CsCl-type LaIn in Pm-3m by BEEF-vdW → elastic constant C44 38.28 GPa, Poisson's ratio (Hill average) 0.300, longitudinal speed of sound in a polycrystal 3.355 km/s, transverse speed of sound in a polycrystal 1.792 km/s, elastic Debye temperature 188.6 K
In4BiAs2 in P1, at the lattice parameters of Sn4BiAs2 by BEEF-vdW → computed band gap 0.00 eV
Tl8Al in I4/mmm by r2SCAN → formation energy 0.10 eV/atom
RuIn3 in P42/mnm by PBEsol → volume 22.0 Å³/atom
HfS2 in R-3m by HSE06 → computed smallest direct gap 2.756 eV
AuCu2Ag in P4/mmm by HSE12s → elastic Debye temperature 214.6 K
CrSn2O6 in P4_2/mnm, under uniaxial strain of -2.4% in the [110] direction, other dimensions fixed by LDA → magnetic moment 0.22 μB/atom
Ba2Sb2O7 in C2/m by r2SCAN → electron effective mass 0.55 m_e
CdHgZn2S4 in Pm by SevenNet-l3i5+D3(BJ) (machine-learned potential) → shear modulus (Hill average) 18.93 GPa, Young's modulus (Hill average) 51.80 GPa, Poisson's ratio (Hill average) 0.368, longitudinal speed of sound in a polycrystal 4.128 km/s, transverse speed of sound in a polycrystal 1.886 km/s, elastic Debye temperature 224.8 K
theta-Al2O3, +1.12% [100]/[010] shear strain by WC → computed band gap 4.42 eV [measured: unstrained Al2O3 (θ, C2/m): band gap = 7.4 eV]
VPt3 in P63/mmc, no spin by r2SCAN → volume 14.6 Å³/atom [measured: VPt3 (Pm-3m): volume = 14.59 Å³/atom (diffraction)]
CS2 in Cmce by PBEsol+D3 (remark: doubtful) → electron effective mass 1.60 m_e